formula, space group, system, experiment, functional, remark, incompressibility [GPa]
orthorhombic Fe2Co3Ni3, Pmc21, -, -, MACE-MPA-0 (machine-learned potential), -, 183
PtNiGe, Pm, -, -, PET-OMat-S (machine-learned potential), -, 150
cubic In2Cu, Fm-3m, -, -, PBE, -, 60
rock-salt SnSe, Fm-3m, -, SnSe (Pnma): bulk modulus 31 GPa (isothermal), PBE, -, 50
tetragonal In2AlP3, I-4m2, same cell size and shape as In2AlAs3, -, MACE-MPA-0 (machine-learned potential), -, 46
In2Al3Sb2As3, R3m, -, -, MACE-MPA-0 (machine-learned potential), -, 53
hexagonal LaSb2As3, P-6m2, -, -, PBE, -, 60
NaCl-type LiBr, -, -, "bulk modulus 24.27 GPa (NaCl structure, Murnaghan fit to 45 kbar, piston displacement compression)", SCAN, -, 29
Ta4NbC5, P-6m2, on the lattice of Ta4NbN5, -, PBEsol, -, 386
tetragonal InAlP2, P-4m2, -, -, GFN1-xTB (tight binding), -, 70
cubic RbNiF3, Pm-3m, -, -, PBE, -, 74
TaVW2, Pmmm, -, -, PBEsol, -, 268
α-Ta, -, -, "bulk modulus 196.1 GPa (300 K, Rydberg-Vinet fit, updated ruby pressure scale, diamond anvil cell XRD)", LDA, doubtful, 217
tetrataenite (NiFe), -, -, -, EAM (force field), -, 139
cubic MoCo3, Pm-3m, -, -, PBE, -, 259
rhombohedral GaBPAs, R3m, -, -, PET-MAD-S 1.6 (machine-learned potential), -, 98
Nb5S4, I4/m, -, -, GFN1-xTB (tight binding), -, 63
monoclinic YGa3Al4N8, Cm, -, -, MACE-MPA-0 (machine-learned potential), -, 162
ZrVCl6, Fm-3m, -, -, PBE, not the ground state, 45
Zn6Se5Te, R3, -, -, Stillinger-Weber (force field), -, 70
trigonal Co2Ag, P-3m1, -, -, PET-OMat-S (machine-learned potential), -, 141
HfZr, P-6m2, -, -, r2SCAN, -, 103
hexagonal V2STe2, P-6m2, -, -, PET-OMat-S (machine-learned potential), -, 34
orthorhombic Ta3Nb5, Pmmm, -, -, MACE-MPA-0 (machine-learned potential), -, 176